First-principles data

compound & space group & case & method & remark & result & observed \\
\hline
CdSnSeTe & R$\bar{3}$m & - & AM05+U+SOC & - & density of states within about 0.2 eV of the Fermi level 0.128 states/eV per atom & - \\
ordered AlP$_{0.2}$Sb$_{0.8}$ & I$\bar{4}$ & - & PET-OMAD-S (machine-learned potential) & - & energy of formation -0.19 eV per atom & - \\
ordered Mg$_{0.4}$Zn$_{0.6}$O & I4/mmm & biaxially strained by +3% in the (001) plane, cell otherwise fixed & DFT (r2SCAN) & - & mean distance to the nearest neighbour 2.118 Å; shortest distance from Zn to its first shell of neighbours 2.118 Å; longest distance from Zn to its first shell of neighbours 2.189 Å & - \\
CsBe$_4$P$_3$ & P4/mmm & - & MACE-MPA-0 (machine-learned potential) & - & shear modulus (Hill average) 37.89 GPa; Young's modulus (Hill average) 93.57 GPa; elastic constant C11 147.5 GPa; elastic constant C12 16.50 GPa; elastic constant C13 34.85 GPa; elastic constant C33 76.93 GPa & - \\
β-Sn & I4$_1$/amd & +1.5% uniaxial strain parallel to [110] & DFT-PBEsol & - & calculated band gap 0.00 eV & unstrained Sn (I41/amd): band gap 0 eV (a metal, no gap) \\
TaV$_2$Ge$_6$ & C222 & in the unit cell of TaNb$_2$Ge$_6$ & DFT (r2SCAN) & - & density of states within about 0.2 eV of the Fermi level 0.504 states/eV per atom & - \\
Cd$_2$Pb$_2$SSe$_2$Te & Amm2 & - & DFT-PBEsol & - & energy of formation -0.34 eV per atom & - \\
GeSi$_2$ & P3m1 & - & PBEsol on HSE06 bands+SOC & doubtful & hole mobility at 300 K (in the basal plane) 1409 cm²/(V s); hole mobility at 300 K (across the stress, on average) 1409 cm²/(V s) & - \\
PbInN & P4/nmm & - & DFT-PBEsol & - & energy of formation 0.47 eV per atom & - \\
InGa$_2$AlP$_4$ & P3m1 & - & RPA@r²SCAN & - & energy of formation -0.52 eV per atom & - \\
ZnAlBO4 & I-4 & at 12 GPa & DFT (LDA) & - & volume 9.2 Å³ per atom & - \\
SrMgPdGe$_2$ & I$\bar{4}$m2 & - & HSE03 & - & bulk modulus 69 GPa & - \\
SnB2ZrS3O3 & P1 & - & DFT-PBEsol & without LO-TO splitting & top optical phonon 1283 cm⁻¹ & - \\
Hg3Se2Te & C222 & - & DFT (r2SCAN) & - & density 7.806 g/cm³; mean distance to the nearest neighbour 2.707 Å; lattice constant a 6.318 Å; lattice constant b 18.92 Å; lattice constant c 6.315 Å; mean distance from the Hg site to its 4 nearest neighbours 2.736 Å & - \\
K2TeS2 & Cmc21 & - & DFT (LDA) & - & volume 26.5 Å³ per atom & - \\
Zr$_4$RuPd & P4/mmm & - & DFT (r2SCAN) & - & calculated band gap 0.00 eV & - \\
Ca2Au3Si & R-3m & - & MACE-MPA-0 (machine-learned potential) & - & shear modulus (Hill average) 23.97 GPa; Young's modulus (Hill average) 64.81 GPa; elastic constant C11 108.6 GPa; elastic constant C12 59.66 GPa; elastic constant C13 51.50 GPa; elastic constant C33 114.2 GPa & - \\
h-MgO & - & +1.5% isotropic strain within the (11$\bar{2}$0) plane & hybrid DFT (HSE06) & - & calculated smallest direct gap 4.939 eV; energy relative to the unstrained cell 3.129 meV/atom; mean in-plane stress, positive in tension 3.047 GPa & unstrained MgO (magnesia, Fm-3m): band gap 7.8 eV \\
RbOsF$_6$ & R$\bar{3}$m & in the unit cell of CsOsF$_6$ & HSE12 & - & calculated band gap 4.42 eV & - \\
B1 CaTe & - & - & DFT (LDA) & - & volume 30.2 Å³ per atom & volume 31.93 Å³/atom (diffraction) \\
Mo$_2$SnN & R3m & - & LDA+SOC & - & density of states within about 0.2 eV of the Fermi level 0.687 states/eV per atom; mean Fermi velocity 3.256 10⁵ m/s & - \\
Li$_5$Cl$_4$F & R$\bar{3}$m & - & vdW-DF2 & - & hole mass (harmonic mean over directions) 1.607 m_e & - \\
TaNb$_5$S$_6$ & P$\bar{3}$1m & - & hybrid DFT (HSE06) & - & bulk modulus 204 GPa & - \\
FeNiAs & P$\bar{6}$2m & - & rev-vdW-DF2 & not the ground state & volume 12.3 Å³ per atom & - \\